Calculated properties

Sc2ZrO (space group P63/mmc), (10-10) surface, 13.6 Å film / HSE06 (remark: doubtful: it includes the strain energy of another functional's geometry) / surface energy σ 1.7 J m-2
Ba3Pt7Pd2 (space group C2/m), neutral vacancy on the Pt sublattice (V_{Pt}) (7-fold site), 36-atom supercell, referenced to the pure elements / PET-OMat-S (machine-learned potential) / E_form 1.5 eV
Ca3Pd2Ag(110) surface (space group P4/mmm), 10.0 Å thick layer / BEEF-vdW / electron work function 3.1 eV
chalcopyrite ZnSnAs2 (space group I-42d), Rh substituting for Zn, 1 in 8 / r2SCAN (remark: doubtful) / energy of substitution 1.1 eV
Sr2CuF6 (space group Cmce) / PBEsol / lattice constant a 16.29 angstrom / cell parameter along the b axis 5.710 angstrom / c 5.705 angstrom [experiment: a = 16.446, b = 5.708, c = 5.708 Å (diffraction, on the paper's own axes)]
Sc5Cu2 (space group C2/c), neutral He interstitial (He_{i}), 28-atom supercell, Sc-rich conditions / HSE06 (remark: doubtful: it includes the strain energy of another functional's geometry) / E_form 1.7 eV
NaBiW2O8 (space group C2/m) / PBEsol / mean atomic volume 13 Å³/atom
NaBaTa2O6 (space group Cmmm), neutral Ta vacancy, 30-atom cell / HISS / D(E) averaged from about 0.4 eV below to about 0.4 eV above EF 0.436 states/eV per atom
ZrMoN2 (space group P31m), neutral antisite Zr on the Mo sublattice (Zr_{Mo}) (6-fold site), 36-atom host supercell / HSE06 / theoretical energy separation between the highest filled and lowest empty states 0.000 eV
MgFeIr2(110) surface (space group Fm-3m), 6.4 Å thick layer / PBEsol / D(E) averaged from about 0.2 eV below to about 0.2 eV above EF 1.052 states/eV per atom / spin polarization ratio near the Fermi energy 5.11 % / max. atomic spin moment ms 2.788 μ_B / MAE (positive for easy axis) 1.842 meV per atom / MCA energy per film area (positive: easy axis, negative: easy plane) 13.76 mJ/m² / orbital magnetic moment of the most magnetic element 0.115 μ_B
Ti2RuAl3 (space group P6_3/mmc), neutral H interstitial (H_{i}), 36-atom supercell, referenced to the pure elements / optPBE-vdW (remark: doubtful: it includes the strain energy of another functional's geometry) / E_form 0.0 eV
Hf2Au8Zn(001) surface (space group Immm), 12.7 Å thick layer / r2SCAN / average nearest-neighbor distance 2.702 angstrom / slab thickness d between the centres of the outermost atoms 10.85 angstrom / minimum interatomic distance 2.616 angstrom
ordered Ba0.5Ca0.5Mg2Bi2 (space group Cmmm) / HSE06 / density 5.940 g/cc / average nearest-neighbor distance 3.104 angstrom / lattice constant a 6.456 angstrom / cell parameter along the b axis 14.93 angstrom / c 6.441 angstrom / mean interatomic distance between barium and its 8 nearest neighbouring atoms 3.722 angstrom
Nb2Te3 (space group P2_1/m), neutral vacancy on the Te sublattice (V_{Te}) (3-fold site), 30-atom host supercell / r2SCAN / average displacement of first-nearest-neighbor atoms away from the defect site -0.038 angstrom / largest displacement of a host atom 0.202 angstrom
La3AlO6 (space group Cmc21), P substituting for O (site 3 of 4), 1 in 24 / DD-RSH-CAM / theoretical energy separation between the highest filled and lowest empty states 2.690 eV / M_tot per cell 1 μ_B / max. atomic spin moment ms 0.424 μ_B
Ca2Pd6Si(0001) surface (space group R-3m), 10.1 Å thick layer / HSE06 / theoretical bandgap 0.0 eV
FeBiO4(110) surface (space group I4_1md), 9.7 Å thick layer / r2SCAN / ionization potential 6.1 eV
NaAuPbSe2 (space group P2/c) / r2SCAN / mean atomic volume 28 Å³/atom
FeIr3 (space group P4/mmm), Mg atom occupying an Ir lattice site (Mg_{Ir}) (site 1 of 2), 1-in-24 replacement / HSE06 / energy of substitution -0.1 eV
Mg5Pd6Sn(001) surface (space group P2/m), 6.6 Å thick layer / PBEsol / surface energy σ 1.3 J m-2
LaPd2Ga (space group P6_3/mmc) / PBEsol / lowest zone-centre optic mode frequency (negative when imaginary) 51.86 cm-1
Nb4WC2N3 (space group P3m1) / HSE06 / bulk modulus K 335 GPa
Ge2SiC (space group Pm), neutral vacancy on the Ge sublattice (V_{Ge}) (site 2 of 6), 24-atom supercell, referenced to the pure elements / PET-OMAD-S (machine-learned potential) / E_form 0.7 eV
Mg5Zn2In (space group Fmmm), neutral O interstitial (O_{i}), 32-atom host supercell / r2SCAN / largest displacement of a host atom 0.204 angstrom